First-principles data

In experiments on ScNiSb (F-43m) at ambient pressure, the band gap is 0.38 eV (Arrhenius fit of resistivity).
Q: What does GW (G0W0 from PBE) give for half-Heusler ScNiSb (No. 216) (at 7.5 GPa)?
A: The calculated bandgap is 0.70 eV.

Experimentally, La2O3 (P-3m1) at ambient pressure has a band gap of 6.0 eV (approximate).
Task: estimate the PBE0@PBE result for hexagonal La2O3 (P-3m1) (at 7.5 GPa).
Answer: calculated bandgap 6.38 eV

Task: estimate the PBE result for orthorhombic Cu1 Ir1 Mo2 (No. 25).
Answer: calculated bandgap 0.00 eV

Task: estimate the r²SCAN result for Cd2BeSeTe2 (I-4m2).
Answer: calculated bandgap 1.42 eV